Calculated properties

At the HSE06 level, PbZnTe2 [P-6m2] shows a calculated minimum direct band gap of 1.111 eV.
At the PET-OMAD-S+D3(BJ) (machine-learned potential) level, In$_{2}$NP [P3m1] (at 1 GPa) shows a volume of 19.5 Å³/atom.
At the PET-OMat-S (machine-learned potential) level, cubic NbO$_{3}$Sr shows a longitudinal sound velocity v$_{l}$ (polycrystalline) of 6.881 km/s, a polycrystalline shear wave velocity of 3.583 km/s and a Debye characteristic temperature from elastic data of 499.2 K.
At the PBEsol level, AsGa$_{4}$P$_{3}$ [Cm] shows an E$_{f}$ of -0.38 eV atom⁻¹.
At the PBEsol level, N$_{2}$ScY [P3m1] shows a volume of 12.7 Å³/atom.
At the PBEsol level, a 2D form of BiInSb$_{4}$Te$_{9}$ (+1.6% biaxial strain in its plane) shows an average nearest-neighbor distance of 3.000 Å, a thickness between the outermost atoms of 7.273 Å, a minimum first-shell coordination distance d$_{min}$ of Sb of 2.942 Å and a maximum first-shell Sb–neighbour separation r$_{max}$ of 3.183 Å.
At the LDA level, PbSeSnTe [P2$_{1}$/m] (+2.4% biaxial strain in the (100) plane) shows a direction-averaged in-plane stress σ$_{ip}$ (positive for tension) of 2.086 GPa.
At the SevenNet-l3i5 (machine-learned potential) level, HfO$_{4}$Sn [P2$_{1}$/m] (P21/m order with 40% unlike pairs) shows an E$_{f}$ of -2.51 eV atom⁻¹.
At the PBE level, cubic lead titanate [Pm-3m] (started as Pmmm) shows a calculated VBM–CBM gap of 1.64 eV.
As measured, unstrained SiC (8-layer polytype, P63mc) has a band gap of 2.8 eV (optical). According to HSE06@PBE, 8H-silicon carbide [P6$_{3}$mc] (+2% biaxial strain in the (0001) plane) has a calculated VBM–CBM gap of 2.60 eV.
According to PBE, InN$_{4}$ScY$_{2}$ [Cm] (-2.25% uniaxial strain along [100]) has a hole effective mass (harmonic mean over directions) of 0.615 mₑ, an energy relative to the unstrained structure of 6.273 meV per atom and a uniaxial stress (+ tensile, − compressive) of -6.429 GPa.
According to PBE, AsBrInTl [Fmmm] (+1% biaxial strain in the (100) plane) has a N(E$_{F}$) of 0.161 states/eV per atom, an energy relative to the unstrained structure of 0.440 meV per atom and a direction-averaged in-plane stress σ$_{ip}$ (positive for tension) of 0.288 GPa.
According to PBE+D3, Al$_{2}$GaIn$_{2}$Sb$_{5}$ [R3m] (-0.5% uniaxial strain along [1-100]) has a volume of 32.2 Å³/atom.
According to PET-MAD-S 1.6 (machine-learned potential), As$_{2}$In$_{7}$Sb$_{5}$ [R3m] has an E$_{f}$ of -0.26 eV atom⁻¹.
According to PBEsol, reidite (zirconium silicate) (+2% biaxial strain in the (100) plane) has a hole effective mass (harmonic mean over directions) of 1.395 mₑ, an energy relative to the unstrained structure of 8.625 meV per atom and a direction-averaged in-plane stress σ$_{ip}$ (positive for tension) of 7.142 GPa.
As measured, WS2 (single layer, P63/mmc) has a hole mass of 0.4 m_e (monolayer, film, 110 K, ARPES). At the rVV10 level, 2H-tungsten disulfide (-2.25% uniaxial strain along [11-20], other dimensions held) shows a hole effective mass (harmonic mean over directions) of 0.709 mₑ, an energy relative to the unstrained structure of 7.199 meV per atom and a uniaxial stress (+ tensile, − compressive) of -5.579 GPa.